Pd20AgAu3 in I4/mmm, +2.4% uniaxial strain along [110] by HSEsol => theoretical band gap Eg 0.00 eV
V5Ge in P-62m, on the lattice of Ti5Ge by HISS => theoretical band gap Eg 0.00 eV
UNiP2 in No. 129 by rMS-RPBEl => theoretical band gap Eg 0.00 eV
coesite (SiO2) in C2/c, -1% biaxial strain in the (100) plane by evGW0@r2SCAN => theoretical band gap Eg 9.28 eV; vs experimental value: SiO2 (P3221): optical gap = 8.5 eV (the onset of absorption, not the exciton's peak, at 80 K, by optical absorption, on a single crystal)
Ba2Pt3CuSn4 in P-4m2, +4.5% uniaxial strain along [001] by HISS+SOC => theoretical band gap Eg 0.00 eV
BaCuZn2 in No. 63, +0.75% strain applied along the [100] axis by TM => theoretical band gap Eg 0.00 eV
ScAgSe2 in No. 166 by r2SCAN meta-GGA => theoretical band gap Eg 1.30 eV
Sc4AlC2Pb in No. 187 by DFT (PBEsol) => theoretical band gap Eg 0.00 eV
PtPdNi5 in No. 44, same cell size and shape as CoPdNi5 by DFT (PBEsol) => theoretical band gap Eg 0.00 eV
Mg3ZnPb2S4Se2 in No. 1, +0.75% isotropic strain within the (001) plane by HSE06 hybrid DFT => theoretical band gap Eg 2.59 eV
hcp argon by r2SCANh => theoretical band gap Eg 10.29 eV; vs experimental value: Ar (solid, Fm-3m): band gap = 14.3 eV (solid, not at room temperature)
NbVTi4Si2C8 in No. 6 by r2SCAN meta-GGA => theoretical band gap Eg 0.00 eV
Mn2IrAl2B2 in No. 65 by r2SCAN meta-GGA => theoretical band gap Eg 0.00 eV
Hg2Cd3Se4Te in No. 44, +1% isotropic strain within the (100) plane by r2SCAN meta-GGA (remark: doubtful: the gap is so narrow that the bands may be crossed or inverted) => theoretical band gap Eg 0.12 eV
rhombohedral bismuth ferrite by HSE06 hybrid DFT => theoretical band gap Eg 3.33 eV
RbMgCrCl6 in No. 149 by HSE06 hybrid DFT => theoretical band gap Eg 4.17 eV
Pt7Ag in No. 225 by HSE06 hybrid DFT => theoretical band gap Eg 0.00 eV
Ag3ZrSe4 in No. 42 by r2SCAN meta-GGA => theoretical band gap Eg 0.00 eV
SC16 GaAs in Pa-3, -1% uniaxial strain along [110] by HSE06 hybrid DFT => theoretical band gap Eg 0.00 eV; vs experimental value: unstrained GaAs (sphalerite, F-43m): band gap = 1.42 eV (298 K)
Ba2Cd2AsSbF2 in No. 99 by r2SCAN meta-GGA => theoretical band gap Eg 0.93 eV
TaNbO5 in Cm, +3% shear strain between [001] and [010] by r2SCAN meta-GGA (remark: doubtful: it relaxed to a cell whose proportions differ from the given one's by over 8%) => theoretical band gap Eg 3.25 eV
MnFeCo2Ge2 in No. 26 by DFT (PBEsol) => theoretical band gap Eg 0.00 eV
Ga3AlN3P in No. 160 by DFT-LDA => theoretical band gap Eg 0.21 eV
Ba2ZnSeO6 in No. 225, +2.4% strain along [001], no Poisson relaxation by DFT (PBEsol) => theoretical band gap Eg 0.00 eV
Mg2Cd2ZnSe5 in No. 160 by r2SCANh => theoretical band gap Eg 1.22 eV
NbMoAs4 in P2/m, +1.5% shear strain between [010] and [001] by OFR2 => theoretical band gap Eg 0.00 eV
BaSrMg2Ag2 in No. 42 by r2SCAN meta-GGA => theoretical band gap Eg 0.00 eV
CsLaSi2O6 in P4/mmm by DFT (PBEsol) => theoretical band gap Eg 1.50 eV
KRb5Ag2Br4 in No. 12 by HSE06 hybrid DFT => theoretical band gap Eg 2.31 eV
SnGeSe2 in No. 12 by HSE06 hybrid DFT => theoretical band gap Eg 0.00 eV
YNbIr2Sb2 in No. 31 by r2SCAN0 => theoretical band gap Eg 2.13 eV
Mn6ZnSnN2 in No. 123, same cell size and shape as Mn6ZnGeN2 by PBEsol+DMFT => theoretical band gap Eg 0.00 eV